{"compound": "zinc-blende GaP", "space_group": "F-43m, no. 216", "method": "PBEsol+D3", "remark": "without LO-TO splitting", "highest-frequency Γ mode without LO–TO splitting [1/cm]": 368, "observed": "highest zone-centre phonon = 367 cm⁻¹ (zinc blende, Raman spectroscopy)"}
{"compound": "CdSSeZn", "space_group": "Pmm2, no. 25", "system": "(100) biaxial strain, ε∥ = +2.25%, ε⊥ = 0", "method": "Stillinger-Weber (force field)", "remark": "without LO-TO splitting", "highest-frequency Γ mode without LO–TO splitting [1/cm]": 415}